Computed values

TiAu (#123), hafnium at the titanium position, 1 in every 16 substituted
functional: r2SCAN
a-axis lattice constant: 2.917 Å
length of lattice vector c: 3.964 Å
average bond length at the dopant site (12 nearest neighbors): 2.916 Å
change in average atomic volume: 0.882 %

Mg₄Rh₂AuCu (#166)
functional: r2SCAN
a-axis lattice constant: 4.425 Å
length of lattice vector c: 21.71 Å

In₂S₂Te (#109), antimony at the sulfur position, 1 in every 12 substituted
functional: PBEsol
a-axis lattice constant: 7.512 Å
length of lattice vector c: 11.15 Å
average bond length at the dopant site (3 nearest neighbors): 2.833 Å
change in average atomic volume: 1.071 %

ordered CaGa₀.₅Al₀.₅ (#63), silicon at the aluminum position, 1 in every 8 substituted
functional: r2SCAN
a-axis lattice constant: 9.234 Å
lattice parameter b: 7.617 Å
length of lattice vector c: 5.546 Å
average bond length at the dopant site (4 nearest neighbors): 2.744 Å
change in average atomic volume: -0.807 %

Ca₂La₂Ir (#10), silver at the iridium position, 1 in every 6 substituted
functional: r2SCAN
a-axis lattice constant: 5.663 Å
lattice parameter b: 5.660 Å
length of lattice vector c: 5.912 Å
average bond length at the dopant site (6 nearest neighbors): 3.016 Å
change in average atomic volume: 2.317 %

Ca5Mg (P-6m2)
functional: r2SCAN
a-axis lattice constant: 3.876 Å
length of lattice vector c: 18.47 Å
crystal density: 1.552 g/cm3
average distance from each atom to its closest neighbor: 3.698 Å
shortest interatomic distance: 3.520 Å

Fe13Si2 (P-1)
functional: r2SCAN
a-axis lattice constant: 4.039 Å
lattice parameter b: 6.393 Å
length of lattice vector c: 7.315 Å

Hf₆PtSn (#200), gold at the platinum position, 1 in every 4 substituted
functional: r2SCAN
a-axis lattice constant: 5.479 Å
average bond length at the dopant site (12 nearest neighbors): 3.083 Å
change in average atomic volume: 0.439 %

Y₃AsTe₂ (#164), zirconium at the yttrium position (next to 3 As and 3 Te), 1 in every 12 substituted
functional: r2SCAN
a-axis lattice constant: 4.230 Å
length of lattice vector c: 10.62 Å
average bond length at the dopant site (6 nearest neighbors): 2.955 Å
change in average atomic volume: -1.119 %

CsTbS2 (R-3m)
functional: PBEsol
a-axis lattice constant: 4.057 Å
length of lattice vector c: 23.75 Å
crystal density: 5.240 g/cm3
average distance from each atom to its closest neighbor: 2.924 Å
shortest interatomic distance: 2.755 Å
experimental value: a = 4.102, c = 24.004 Å

ordered CdSe₀.₇₅Te₀.₂₅ (#156)
functional: r2SCAN
a-axis lattice constant: 4.415 Å
length of lattice vector c: 28.80 Å

SrAgZn₂In (#5), gold at the silver position, 1 in every 5 substituted
functional: r2SCAN
a-axis lattice constant: 6.225 Å
lattice parameter b: 11.67 Å
length of lattice vector c: 4.392 Å
average bond length at the dopant site (5 nearest neighbors): 2.733 Å
change in average atomic volume: -0.239 %